Compound  Space group  System  Functional  Remark  Result  measured
Y2SeH4  #166  -  DFT-HSE06  -  bulk modulus B 86 GPa  -
MgLaAuP2  P3m1  -  PBE0  -  calculated direct band gap 2.104 eV  -
Bi4Se3STe2  #6  -  DFT-r2SCAN  doubtful: it includes the strain energy of another functional's geometry  Bi2Se2Te–Bi2S2Te mixing energy (R-3m endmembers as reference) 0.397 meV per atom  -
NaKO  #64  -  DFT-PBEsol  -  E_form -1.05 eV per atom  -
VTaBa2N6  #38  -  PET-OMat-S (machine-learned potential)  doubtful: the cell and its end members may not have kept one structure  BaVN3–BaTaN3 mixing energy (Cmcm endmembers as reference) 9.455 meV per atom  -
Sn2Pb3Se2Te3  #160  -  WC  doubtful: the gap is so narrow that the bands may be inverted  directionally averaged hole effective mass (harmonic mean) 0.076 m₀  -
CdPd2Mg  #225  on the lattice of MgPd2Cu  DFT (LDA)  -  DOS within ~0.2 eV of EF 0.368 states/eV per atom; average Fermi velocity 8.127 10⁵ m/s  -
V8WMo  #2  -  DFT-PBEsol  -  DOS within ~0.4 eV of EF 1.333 states/eV per atom; GH 48.53 GPa; VRH Young's modulus 135.4 GPa; Γ-point frequency of the computational cell's topmost phonon branch 267.2 cm⁻¹; MoV4–WV4 mixing energy (I4/m endmembers as reference) 0.887 meV per atom; ν_VRH 0.395  -
TiScNO2  #24  -  DFT-HSE06  -  calculated direct band gap 2.947 eV  -
Al5Ga2As2Sb5  #160  -1.2% uniaxial strain along [0001]  DFT-r2SCAN  -  mean atomic volume 27.2 Å³/atom  -
Ta2Ca4O9  #176  -  DFT-PBEsol  without LO-TO splitting  highest-frequency Γ mode without LO–TO splitting 807 cm⁻¹  -
Ba2STe  #123  -  WC  -  calculated direct band gap 1.675 eV  -
InCoIrLu  #44  -  rev-vdW-DF2  -  DOS within ~0.4 eV of EF 0.526 states/eV per atom  -
RbBC  #194  -  LAK  -  mean atomic volume 13.2 Å³/atom  -
CdZnBe2Se4  #82  -  HISS  -  calculated direct band gap 3.703 eV  -
GaSnNaF6  #149  -  DFT-HSE06  -  calculated energy gap 4.98 eV  -
IrTa2  #139  -  DFT-PBEsol  doubtful: the cell is unstable against strain in DFT  second-order elastic constant C11 286.5 GPa; second-order elastic constant C12 315.7 GPa; second-order elastic constant C13 199.2 GPa; second-order elastic constant C33 364.5 GPa; second-order elastic constant C44 98.06 GPa  -
RuW  #51  -  DFT-PBEsol  without LO-TO splitting  highest-frequency Γ mode without LO–TO splitting 215 cm⁻¹  -
Ag3AsSe4  #215  -  PET-OMAD-S (machine-learned potential)  -  GH 10.70 GPa; VRH Young's modulus 30.13 GPa; second-order elastic constant C11 61.99 GPa; second-order elastic constant C12 50.71 GPa; second-order elastic constant C44 16.41 GPa; ν_VRH 0.408  -
NbSiC2  #160  -  DFT-PBEsol  -  DOS within ~0.2 eV of EF 0.463 states/eV per atom; average Fermi velocity 3.365 10⁵ m/s  -
Ta2Si (ditantalum silicide)  #140  +1.2% biaxial strain in the (110) plane  r²SCAN+rVV10  -  DOS within ~0.2 eV of EF 0.504 states/eV per atom  -
MnCo2Sn  Fm-3m  +1.5% uniaxial strain along [110]  r²SCAN+rVV10  -  magnetic moment per atom 1.30 μB/atom  unstrained MnCo2Sn (Fm-3m): saturation moment per atom 1.24 μB (low temperature compared to Tc, SQUID magnetometry)
CaMg2Sb2  P-3m1  +3% biaxial strain in the (0001) plane  HSE06@PBE  -  calculated energy gap 0.99 eV  -
GaAlBaSe4  #40  -  DFT-PBEsol  -  E_form -1.19 eV per atom  -
AlAu2Mg  #194  -  PET-OMat-S (machine-learned potential)  -  E_form -0.52 eV per atom  -
Cu2CdSnSTe3  Cm  -  PET-OMat-S (machine-learned potential)  -  mean atomic volume 28.4 Å³/atom  -
GaPd2Mg  #225  -  MS2  -  DOS within ~0.2 eV of EF 0.395 states/eV per atom; average Fermi velocity 8.564 10⁵ m/s  -
Al2GaN3  #139  +0.8% biaxial strain in the (001) plane  DFT-HSE06  -  calculated direct band gap 4.798 eV  Al2GaN3 (alloy, P63mc): band gap 4.87 eV (film, optical transmittance and reflectance)
FeGe2 (iron digermanide)  #140  +2.4% biaxial strain in the (110) plane, other dimensions held  DFT-r2SCAN  without LO-TO splitting  highest-frequency Γ mode without LO–TO splitting 264 cm⁻¹  -
BaCaZn2Pb2  P-3m1  -  AM05  -  E_form -0.37 eV per atom  -
ZnHg2Cd2Te5  #160  -  DFT-PBEsol  -  bulk modulus B 43 GPa  -
ScLuSe2O6F2  #6  -  DFT-PBEsol  -  ε(0) 10.2  -